DFT results

formula; symmetry; expt.; functional; volume [Å³/atom]
Ba3Gd2P4S16; Pbcn; volume = 24.87 Å³/atom (293 K, diffraction); vdW-DF-cx; 24.3